Sr [Fm-3m, No. 225]
functional: OFR2
volume per atom: 54.3 Å³ per atom
lab value: volume = 56.32 Å³/atom (diffraction)

cubic Mg2Ge
functional: revTPSS
aggregate shear modulus: 44.9 GPa
Young's modulus (isotropic average): 105 GPa
aggregate Poisson's ratio: 0.172
single-crystal elastic constant C11: 114 GPa
single-crystal elastic constant C12: 23.0 GPa
single-crystal elastic constant C13: 23.0 GPa
lab value: shear modulus = 46.8 GPa (Voigt average from measured stiffnesses), C11 = 117.9 GPa, C12 = 23 GPa (single crystal, 298 K, adiabatic)

Heusler Mn2VGa [Fm-3m, No. 225]
functional: DFT (PBEsol)
net magnetic moment μ: 0.48 μB per atom
lab value: saturation moment per atom = 0.45 μB (polycrystal, 5 K, SQUID VSM magnetisation)

Mo2N [I41/amd, No. 141]
functional: vdW-DF3-opt2
μ_spin(Mo): 0.00 μB

alpha-MnMoO4
functional: DFT (PBE)
length of lattice vector a: 10.562 Å
b: 9.590 Å
c: 7.173 Å
β: 106.29 °
lab value: a = 10.469, b = 9.516, c = 7.143 Å (single crystal, single-crystal X-ray diffraction, on the paper's own axes)

NbMn2 [P63/mmc]
functional: LAK
volume per atom: 16.1 Å³ per atom

Na5Al3F14 [P4/mnc]
functional: DFT (PBEsol)
volume per atom: 11.7 Å³ per atom
lab value: volume = 11.63 Å³/atom (diffraction)

K2EuSiSe5 [P21/c, No. 14]
functional: DFT (PBE)
volume per atom: 29.3 Å³ per atom
lab value: volume = 28.44 Å³/atom (171 K, diffraction)

A15 Nb3Au
functional: rev-vdW-DF2
volume per atom: 17.7 Å³ per atom
lab value: volume = 17.66 Å³/atom (diffraction)

orthorhombic CuGeO3
functional: r2SCAN+U+rVV10
μ_spin(Cu): 0.73 μB

tetragonal KHF2
functional: B3LYP
remark: without LO-TO splitting
highest phonon wavenumber at q = 0 (without LO–TO splitting): 1343 cm-1
lab value: highest zone-centre phonon = 1450 cm⁻¹ (infrared absorption between 90 and 293 K)

vacancy-ordered double perovskite Cs2TeI6
functional: HSEsol
length of lattice vector a: 11.636 Å
lab value: a = 11.7 Å (K2PtCl6 type, X-ray powder diffraction)

half-Heusler HfPdSn
functional: r2SCAN meta-GGA
E_f: -0.77 eV atom⁻¹

demicheleite-(I) (BiSI)
functional: rVV10
computed band gap: 1.57 eV
lab value: band gap = 1.5 eV (powder, room-temperature diffuse reflectance)

Cs3Cu2I5 [Pnma]
functional: B3LYP
computed lowest direct bandgap: 3.89 eV
lab value: band gap = 3.8 eV (single crystal)

Zr2Ga [I4/mcm, No. 140]
functional: RPBE
length of lattice vector a: 6.769 Å
c: 5.490 Å
lab value: a = 6.708, c = 5.437 Å (diffraction)

Ca3Fe2Si3O12 [Ia-3d]
functional: RPBE
remark: in its own antiferromagnetic order
net magnetic moment μ: 0.00 μB per atom

Ag6Mo10O33 [P-1, No. 2]
functional: r2SCAN+D3
static εr: 17.1
lab value: static permittivity = 14 (ceramic, microwave, sintered at 500 C)

Sr2CuO2Br2 [I4/mmm, No. 139], r2SCAN+rVV10 optimized structure
functional: r2SCAN+rVV10 with independent particles and r2SCAN+rVV10's gap
remark: at long wavelengths
index of refraction: 2.36
birefringence: 0.500

Ag2PdO2 [Immm]
functional: B3LYP
volume per atom: 15.1 Å³ per atom
lab value: volume = 13.56 Å³/atom (diffraction)

α-ThC2 [C2/c], on the r2SCAN structure
functional: RPA
E_f: -0.26 eV atom⁻¹
lab value: formation enthalpy = -117.2 kJ/mol (monoclinic, 298 K)

Li2WO3(TeO3) [P21/c, No. 14]
functional: r2SCAN+rVV10, corrected for spin-orbit coupling
computed band gap: 3.84 eV

AuCl3 [P21/c, No. 14]
functional: HSE06 hybrid DFT
computed band gap: 2.77 eV

alpha-NbO2
functional: r2SCANh
aggregate shear modulus: 97.7 GPa
Young's modulus (isotropic average): 259 GPa
aggregate Poisson's ratio: 0.324
single-crystal elastic constant C11: 427 GPa
single-crystal elastic constant C12: 114 GPa
single-crystal elastic constant C13: 179 GPa
lab value: shear modulus = 97.7 GPa (tetragonal, 298 K, Hill average from single-crystal constants, ultrasonic pulse), Poisson's ratio = 0.318 (tetragonal, 298 K, Hill average from single-crystal constants, ultrasonic pulse), C11 = 433 GPa (295 K, ultrasonic velocities), C12 = 93 GPa (single crystal, 293 K), C13 = 171 GPa (low-temperature phase (distorted rutile), at low temperature)